Crystal & Symmetry & Case & Functional & Remark & Result & experiment \\
\hline
MgScTa & I4mm & on the lattice of MgScZr & HSEsol & - & density of states N(E) averaged over approximately E_F ± 0.2 eV 0.668 states/eV per atom; mean carrier speed at the Fermi energy 3.691 10⁵ m/s & - \\
Cu2HgSnTe4 & I-42m & - & PET-OMAD-S (machine-learned potential) & - & volume 29.7 Å³/atom & - \\
SnHf3CGe3 & P3m1 & - & r2SCAN & - & density of states N(E) averaged over approximately E_F ± 0.2 eV 0.146 states/eV per atom & - \\
LaAu2Ga2 & I4/mmm & - & HSE06 & - & K_0 94 GPa & - \\
BaCdS2 & R-3m & - & GW (G0W0 from r2SCAN) & - & calculated minimum vertical band gap 4.378 eV & - \\
HgBr & I4/mmm & on the lattice of HgCl & HSE06+D3 & - & calculated minimum vertical band gap 3.479 eV & - \\
zinc-blende Si0.5Ge0.5 & - & (111)-plane biaxial strain: +2.4% & PET-OMAD-S (machine-learned potential) & - & elastic strain energy 12.90 meV/atom; average in-plane normal stress (+ tensile, − compressive) 3.888 GPa & - \\
CsRb2K3TeS2Se3 & P1 & - & LDA & - & volume 33.9 Å³/atom & - \\
AlTaO4 & F-43m & - & PBEsol & without LO-TO splitting & highest-frequency Γ mode without LO–TO splitting 1048 cm⁻¹ & - \\
In3Al2P3As2 & Imm2 & (001) biaxial strain, ε_∥ = +2%, ε_⊥ = 0 & r2SCAN & - & min. optical phonon freq. at Γ (imag. as negative) 50.78 cm⁻¹ & - \\
TaNO & I41md & (001)-plane biaxial strain: -1.5% & PET-MAD-S 1.6+D3(BJ) (machine-learned potential) & without LO-TO splitting & highest-frequency Γ mode without LO–TO splitting 743 cm⁻¹ & unstrained TaNO (P21/c): highest zone-centre phonon 835 cm⁻¹ (powder, Raman at ambient conditions) \\
HgSb2S2Cl2 & C2/m & - & PET-OMat-S (machine-learned potential) & doubtful: it relaxed to a cell whose proportions differ from the given one's by over 8%; without LO-TO splitting & highest-frequency Γ mode without LO–TO splitting 308 cm⁻¹ & - \\
Ti3RhCo2 & P4/mmm & - & PBEsol & - & volume 13.3 Å³/atom & - \\
Ni6In2N & Fm-3m & - & LDA & without LO-TO splitting & highest-frequency Γ mode without LO–TO splitting 593 cm⁻¹ & - \\
CuAl3P2Se2 & P-4m2 & (001) biaxial strain, ε_∥ = +2%, ε_⊥ = 0 & AM05 & doubtful & average high-frequency dielectric constant 8.209; n_avg (long-wavelength limit, mean over directions) 2.865 & - \\
LaLuV2O8 & I-4m2 & - & r2SCAN & - & mass per unit volume 5.375 g/cm^3; mean nearest-neighbour (NN) spacing 1.823 Å; length of lattice vector a 7.251 Å; c lattice constant 6.389 Å; mean bond length at the La site for 8-fold coordination 2.467 Å; mean bond length at the Lu site for 8-fold coordination 2.375 Å & - \\
HfTeH2 & R-3m & - & HSE06+D3(BJ) & - & calculated minimum vertical band gap 0.836 eV; hole eff. mass (directional harmonic avg.) 0.255 m_e & - \\
Mg2ZnS2Te & Cmc21 & - & r2SCAN & - & ε(0) 7.8 & - \\
AlInSbBi & Pmm2 & (010)-plane biaxial strain: -2.4% & HSE06 & - & calculated minimum vertical band gap 0.245 eV & - \\
stannite Cu2CdGeTe4 & - & uniaxially strained by -0.8% along [001] & evGW@r2SCAN & - & calculated minimum vertical band gap 0.359 eV & - \\
ZnBiBr & Cmcm & - & LDA & - & isotropic shear modulus μ (Hill approximation) 12.33 GPa; VRH-averaged elastic modulus E 31.90 GPa; Poisson's ratio from the Hill-averaged bulk and shear moduli 0.293 & - \\
CaAgGa2Si & Imm2 & - & HSE06 & - & calculated E_g 0.00 eV & - \\
Rb2MnI5Br & I4mm & - & PBEsol & - & density of states N(E) averaged over approximately E_F ± 0.2 eV 0.233 states/eV per atom; near-E_F spin polarization 27.67 %; largest atomic spin magnetic moment 3.171 Bohr magnetons & - \\
Mg3ZnGa2Al3 & P-62m & - & SevenNet-0 (machine-learned potential) & without LO-TO splitting & highest-frequency Γ mode without LO–TO splitting 265 cm⁻¹ & - \\
RbKNa4H6 & C2/m & - & r2SCAN+D4 & - & calculated E_g 3.51 eV & - \\
zinc-blende AlN & - & [001]–[110] shear strain: +3.6% & WC & - & calculated E_g 3.05 eV & unstrained AlN (zinc blende, F-43m): band gap 5.34 eV (indirect) \\
WPd4 & I4/m & - & r2SCAN+SOC & - & volume 14.8 Å³/atom & - \\
ordered Mg0.25Cd0.75B2 & P6/mmm & - & MACE-MPA-0 (machine-learned potential) & - & volume 10.9 Å³/atom & - \\
Pt3CuAl2 & P3m1 & - & HSE06 & - & volume 14.7 Å³/atom & - \\
Zr2InMg & P4/mmm & - & PBEsol & - & volume 21.5 Å³/atom & - \\
Sr4MgAg & P4/mmm & - & r2SCAN & - & volume 40.4 Å³/atom & - \\
ZnTe & F-43m & (001)-plane biaxial strain: -1% & LDA & - & calculated E_g 1.35 eV & unstrained ZnTe (F-43m): band gap 2.2 eV (approximate) \\